C (Fd3̄m)
functional: PET-OMat-S (machine-learned potential)
V/N: 5.7 Å³/atom
lab value: volume 5.67 Å³/atom (313 K, diffraction)

ordered Sn₀.₉Si₀.₁ (R3m), under biaxial strain of +1% in the (0001) plane
functional: LDA
D(E) averaged from about 0.2 eV below to about 0.2 eV above EF: 0.072 states/eV per atom
strain-induced change in total energy: 1.976 meV/atom
average in-plane stress (tensile positive): 0.971 GPa

NaCl-type MgSe, -0.75% [111] uniaxial strain
functional: r2SCAN
V/N: 20.3 Å³/atom

WNb (Fd3̄m), in the unit cell of TaNb
functional: r2SCAN
intrinsic resistivity at 300 K: 9.6 uOhm cm

BaPdO3 (P63mc), +1.2% uniaxial strain along [11-20]
functional: r2SCAN+D3(BJ)-ATM+SOC
V/N: 15.0 Å³/atom

InGaNAs (R3m), under biaxial strain of -2% in the (0001) plane
functional: LDA
V/N: 18.1 Å³/atom

Pb₇S₂Se₂Te₃ (C2/m)
functional: r2SCAN
lowest zone-centre optic mode frequency (negative when imaginary): -29.99 1/cm

K₄ZnSb₂ (R3̄m), under biaxial strain of -2% in the (101̄0) plane
functional: r2SCAN
strain-induced change in total energy: 3.548 meV/atom
average in-plane stress (tensile positive): -0.663 GPa